Calculated properties

monoclinic Na$_4$Pt$_3$RhO$_8$ [#12] was studied in r²SCAN, where its largest sphere-integrated spin magnetisation equals 0.40 Bohr magnetons. Within r²SCAN+rVV10, monoclinic C$_{14}$H$_{16}$N$_{14}$Zn [#12] is found to have a volume of 10.5 Å³ per atom. When C14H16N14Zn (C2/m) is measured, the volume is 10.85 Å³/atom (293 K, diffraction).